Formula	Symmetry	Theory	Result	measured
CuAu-type copper indium disulfide	-	HSE06	calculated lowest direct bandgap 1.12 eV	CuInS2 (chalcopyrite, I-42d): band gap = 1.5 eV
TaON	I41md	HSE06	calculated lowest direct bandgap 3.07 eV	TaON (C2/m): smallest direct gap = 2.59 eV (powder, optical)
InGaTe2	I-42d	r²SCAN+rVV10	calculated lowest direct bandgap 1.31 eV	-
Ge4NbN7	F-43m, #216	HSE06	calculated lowest direct bandgap 2.27 eV	-
SnTiGe2Se6	R3, #146	HSE06	calculated lowest direct bandgap 1.22 eV	-
Bi13O20	I23, #197	HSE06	calculated lowest direct bandgap 2.27 eV	-
Cs4Hg3Zn3Ge2Se12	C2/c	HSE06	calculated lowest direct bandgap 1.89 eV	-
TaBeBO5	P4/nmm, #129	HSE06	calculated lowest direct bandgap 5.71 eV	-
MgAlAsSe	Pmm2	HSE06	calculated lowest direct bandgap 2.40 eV; calculated E_gap with SO coupling 2.34 eV; volumetric mass density 3.47 g cm⁻³; decomposition energy (negative if stable) 30 meV atom⁻¹	-
wurtzite GeSi	P63mc, #186	HSE06	calculated lowest direct bandgap 1.06 eV; volumetric mass density 3.91 g cm⁻³; decomposition energy (negative if stable) 32 meV atom⁻¹	-
ZnMgS2	P-4m2, #115	HSE06	calculated lowest direct bandgap 3.81 eV	-
AlCuSi2N4	Pc, #7	HSE06	calculated lowest direct bandgap 4.00 eV	-
ZrRa2O4	I4/mmm, #139	HSE06	calculated lowest direct bandgap 4.76 eV; volumetric mass density 8.14 g cm⁻³; decomposition energy (negative if stable) -14 meV atom⁻¹	-
BaMo6O12	R-3	HSE06	calculated lowest direct bandgap 2.53 eV; calculated E_gap with SO coupling 2.36 eV	-
AlZn2PN4	Pmn21, #31	HSE06	calculated lowest direct bandgap 4.21 eV; volumetric mass density 4.88 g cm⁻³; decomposition energy (negative if stable) -8 meV atom⁻¹	-
MoB2S4	R-3m	HSE06	calculated lowest direct bandgap 2.44 eV; calculated E_gap with SO coupling 1.67 eV	-
hafnium(IV) silicate	I41/amd, #141	HSE06	calculated lowest direct bandgap 7.66 eV	-
BeSbAs	P41212, #92	HSE06	calculated lowest direct bandgap 1.81 eV; calculated E_gap with SO coupling 1.52 eV	-
BeCN2	Cmc21, #36	HSE06	calculated lowest direct bandgap 3.48 eV	-
PbAs2Te4	C2/m, #12	HSE06	calculated lowest direct bandgap 1.03 eV	-
Th2Rb7Se8	P-1, #2	r²SCAN	calculated lowest direct bandgap 1.41 eV; calculated E_gap with SO coupling 1.37 eV	-
GaAl4As5	R3m	r²SCAN	calculated lowest direct bandgap 1.74 eV; calculated E_gap with SO coupling 1.51 eV	-
ZrBi2O4S	P4/mmm, #123	HSE06	calculated lowest direct bandgap 2.15 eV; volumetric mass density 8.49 g cm⁻³; decomposition energy (negative if stable) 50 meV atom⁻¹	-
Ca2O2F2	P63/mmc, #194	HSE06	calculated lowest direct bandgap 5.93 eV	-